With DFT-PBE, we obtain for rhombohedral barium titanate a V/N of 13.5 A^3/atom. In the lab, BaTiO3 (R3m) shows a volume of 12.84 Å³/atom (diffraction). Calculations on Hf3VO8 (space group Cm) with DFT-PBE yield a V/N of 14.0 A^3/atom. Calculations on Ni3PtAs8 (space group R-3) with DFT-PBEsol yield a V/N of 16.1 A^3/atom. With PET-MAD-S 1.6 (machine-learned potential), we obtain for SnGe (space group F-43m) a V/N of 29.1 A^3/atom.